Simulation summary

Task: estimate the LDA result for CdZnHf2 (space group P4/mmm) (on the lattice of Hf2ZnIn).
Answer: density of states within about 0.2 eV of the Fermi energy 0.943 states/eV per atom and mean carrier speed at the Fermi energy 3.763 10⁵ m/s

Task: estimate the GGA-PBEsol result for GaNi2Mg (space group P4/mmm).
Answer: density of states within about 0.2 eV of the Fermi energy 0.585 states/eV per atom, mean carrier speed at the Fermi energy 4.463 10⁵ m/s, G_Hill 47.88 GPa, E_Hill 128.5 GPa, elastic tensor component C11 217.3 GPa and elastic tensor component C12 62.44 GPa

Q: What does GGA-PBEsol give for TiSc2SrO6 (space group P-3m1)?
A: The bulk elastic modulus is 150 GPa.

Task: estimate the LDA result for InZnAuY (space group F-43m).
Answer: average volume per atom 19 Å^3/atom

Experimentally, MnSn2 (I4/mcm) has a volume of 20.13 Å³/atom (diffraction).
Task: estimate the N12 result for manganese distannide (MnSn2) (space group I4/mcm).
Answer: average volume per atom 18 Å^3/atom

Q: What does r2SCAN+rVV10 give for beta-Ni4Mo?
A: The density of states within about 0.2 eV of the Fermi energy is 0.973 states/eV per atom, the direction-averaged ωp is 3.265 eV, the Drude ħω_p (c-axis component) is 3.821 eV, the mean ρ0 × λ over crystal directions is 10.94 10⁻¹⁶ Ω m², the ab-plane ρ × λ is 12.49 10⁻¹⁶ Ω m² and the c-axis resistivity–mean free path product is 8.765 10⁻¹⁶ Ω m².

Q: What does MACE-MPA-0 (machine-learned potential) give for W3Ta2Ti (space group P2/m)?
A: The softest optical mode frequency at q = 0 (negative if unstable) is 92.09 cm^-1.

Q: What does PET-OMAD-S+D3(BJ) (machine-learned potential) give for InGa3Al2P6 (space group C222)?
A: The elastic Debye temperature θD is 393.7 K.

Task: estimate the r2SCANh result for SnCs2H6 (space group P-3m1).
Answer: calculated direct band gap 2.710 eV

Task: estimate the r²SCAN result for CaBa3H4N4 (space group I4mm) (remark: doubtful: the cell and its end members may not have kept one structure).
Answer: BaHN–CaHN mixing energy (I4mm endmembers as reference) 44.40 meV atom⁻¹

Q: What does r2SCAN-L give for SrBa (space group P-3m1)?
A: The density of states within about 0.2 eV of the Fermi energy is 1.671 states/eV per atom and the mean carrier speed at the Fermi energy is 1.939 10⁵ m/s.

Q: What does r²SCAN give for AlW2Ta2 (space group I4/mmm)?
A: The enthalpy of formation is -0.1 eV/atom.

Q: What does PET-OMat-S+D3(BJ) (machine-learned potential) give for Al2PAs (space group I-42d)?
A: The elastic tensor component C44 is 56.53 GPa, the Poisson's ratio (Hill) is 0.275, the theoretical Vickers hardness (Hv, empirical model) is 6.477 GPa, the longitudinal wave speed cL in a polycrystal is 6.684 km s⁻¹, the aggregate shear-wave velocity VS is 3.723 km s⁻¹ and the elastic Debye temperature θD is 444.3 K.

Task: estimate the GGA-PBEsol result for ScLiSeTe (space group R3m).
Answer: elastic Debye temperature θD 284.0 K

Q: What does r²SCAN give for PbMgCs2Te4 (space group I-42m)?
A: The theoretical density is 5.126 g/cm^3, the average nearest-neighbor distance is 3.096 angstrom, the a-axis length is 9.288 angstrom, the c lattice constant is 7.569 angstrom and the average distance from the Pb site to its 4 nearest neighbors is 2.872 angstrom.

Q: What does MEAM (force field) give for CoCr2 (space group Fd-3m) (-0.5% biaxial strain in the (111) plane)?
A: The softest optical mode frequency at q = 0 (negative if unstable) is 383.5 cm^-1.